First-principles data

Task: estimate the PBEsol result for neutral V(Ti) in hexagonal TiNbAlC (space group P-6m2) (32-atom cell).
Answer: near-Fermi-level density of states (DOS, window half-width ≈ 0.4 eV) 0.381 states/eV per atom

Q: What does AM05 give for tetragonal ordered Mo0.5W0.5GeSi (space group I4_1md)?
A: The near-Fermi-level density of states (DOS, window half-width ≈ 0.4 eV) is 0.180 states/eV per atom.

Task: estimate the PBEsol result for cubic CaLaCd2 (space group Fm-3m).
Answer: near-Fermi-level density of states (DOS, window half-width ≈ 0.4 eV) 0.708 states/eV per atom

Q: What does r2SCAN give for neutral V(Ti) in rhombohedral TiTaCN (space group R3m) (28-atom cell)?
A: The near-Fermi-level density of states (DOS, window half-width ≈ 0.4 eV) is 0.246 states/eV per atom.

Task: estimate the LAK result for rhombohedral YFe3 (space group R-3m).
Answer: near-Fermi-level density of states (DOS, window half-width ≈ 0.4 eV) 0.639 states/eV per atom, spin polarization ratio near the Fermi energy -56.27 % and largest atomic spin magnetic moment 2.694 Bohr magnetons
In experiments on it, the ordered moment is 1.77 μB (polycrystal, for Fe, 2 K, mean over Fe sites).

Q: What does r2SCAN give for Ga(Si) (next to 5 Ge and 5 W) in monoclinic WGeSi (space group Cm) (1 in 12)?
A: The near-Fermi-level density of states (DOS, window half-width ≈ 0.4 eV) is 0.195 states/eV per atom.

Q: What does PBEsol give for triclinic La9Pd2Pt4 (space group P1)?
A: The near-Fermi-level density of states (DOS, window half-width ≈ 0.4 eV) is 0.979 states/eV per atom and the ΔE_mix vs. R-3 La3Pt2 and R-3 La3Pd2 is -1.973 meV per atom.

Task: estimate the TPSS result for O substituting for N (next to 6 Nb) in TaNb3C2N2 (space group Pmm2) (25% O).
Answer: near-Fermi-level density of states (DOS, window half-width ≈ 0.4 eV) 0.467 states/eV per atom